First-principles data

formula, symmetry, system, functional, volume [A^3/atom], measured
Hf3Zr2N5, R-3m, -, DFT-PBE, 11.9, -
HfSi₂O₆, "C222, #21", -, vdW-DF-cx, 17.0, -
Ag₅CuGaSn, "Pmm2, #25", -, revPBE+D3(BJ), 16.6, -
Zr₂Pd₅Zn₅, "Cm, #8", -1.6% biaxial strain in the (001) plane, PET-OMat-S (machine-learned potential), 16.2, -
cubic rubidium niobate, -, -, WC, 13.0, RbNbO3 (P-1): volume = 17.27 Å³/atom (diffraction)
CuPt-ordered GaAlAs₂, "R3m, #160", -, AM05, 23.2, -
AgCuNiBi, "F-43m, #216", -, DFT-r2SCAN, 16.8, -
Y₂InGaO₆, "P-6m2, #187", at 6 GPa, DFT-PBE, 13.2, -
GeSi3, C2/m, -1.5% uniaxial strain along [100], Tersoff (force field), 20.5, -
HfTaSi₂O₈, "C2/m, #12", -2.25% biaxial strain in the (100) plane, r²SCAN+D3(BJ), 11.9, -
BaSrMnO₄, "Pna2₁, #33", -, PBE+U, 16.9, -
sodium magnesium fluoride, "Cmcm, #63", started as Cmc21, r²SCAN+rVV10, 10.7, "NaMgF3 (Pnma): volume = 11.21 Å³/atom (200 K, diffraction)"
Mg₃Zn₅O₈, "Pm, #6", Pm order with 46% unlike pairs, rigid-ion Morse (force field), 11.8, -
wurtzite cadmium oxide, -, -, WC, 16.1, CdO (Fm-3m): volume = 12.94 Å³/atom (diffraction)
BiAlS₃, "R3c, #161", at 0.5 GPa, PET-OMat-S (machine-learned potential), 21.7, -
YRu₂Si₂, "I4/mmm, #139", -, DFT-PBEsol, 16.3, -
HfFeGe₂, "Immm, #71", -, DFT-PBE, 15.4, -
CuIn₂PS₂, "I-4m2, #119", at 6 GPa, PET-OMat-S (machine-learned potential), 21.5, -
Ca₃SbN, "Pm-3m, #221", -, DFT-PBEsol, 22.1, volume = 22.87 Å³/atom (diffraction)
Sr2BiNbS6, P4/mmm, -, MACE-MPA-0 (machine-learned potential), 26.6, -
VCr₂N₃, "R32, #155", -, SevenNet-l3i5 (machine-learned potential), 8.3, -
Fe2Co3Ni3, P4mm, -0.5% uniaxial strain along [001], MACE-MPA-0 (machine-learned potential), 11.2, -
rubidium auride, "Pm-3m, #221", -, PET-MAD-S 1.6 (machine-learned potential), 33.7, "volume = 34.41 Å³/atom (293 K, diffraction)"
LuFe₄B₃O₁₀, "Cm, #8", -, PBE+U, 10.7, -